Compound & Space group & Case & Method & Calculated electronic band gap [eV] & lab value \\
\hline
Cs$_{2}$YAgF$_{6}$ & Fm$\bar{3}$m & - & HSE06@PBE & 5.36 & - \\
Si$_{2}$CN$_{4}$ & Aea2 & - & HSE06@PBE & 5.74 & - \\
Ga6As2PSb3 & P31m & - & HSE & 0.00 & - \\
columbite titanium dioxide & - & under biaxial strain of -1% in the (001) plane & HSEsol & 4.04 & TiO2 (Pbcn): optical gap = 3.18 eV (nanostructure, roughly, taken as an indirect gap, at an unstated temperature, by EELS and diffuse reflectance, on a nanocrystalline powder) \\
sinoite (disilicon dinitride oxide) & - & under biaxial strain of -1.2% in the (010) plane & GGA-PBEsol & 5.14 & - \\
InGa$_{2}$P$_{3}$ & Cmc2$_{1}$ & - & GGA-PBEsol & 1.21 & - \\
HfPtS2Te2 & - & sheet, +1.5% uniaxial strain along a shortest lattice vector & GGA-PBEsol & 0.00 & - \\
ZrO$_{2}$ (zirconia) & P4$_{2}$/nmc & - & GW (G0W0@PBE) & 5.49 & band gap = 5.8 eV (tetragonal) \\
RbFeF4 & P4/mmm & +3% biaxial strain in the (001) plane & PBEsol+U & 3.27 & - \\
NbZrCN & R3m & under 10 GPa & LAK & 0.00 & - \\
AlGa$_{3}$O$_{6}$ & R3 & - & HSE06@PBE & 5.07 & Al0.5Ga1.5O3 (alloy, monoclinic beta, C2/m): band gap = 5.15 eV (film, XPS energy loss onset) \\
NbS$_{2}$Cl$_{2}$ & C2/m & -3.6% strain applied along the [001] axis & WC & 1.28 & unstrained NbS2Cl2 (C2/m): band gap = 1.89 eV (single crystal, 298 K, indirect, optical absorption) \\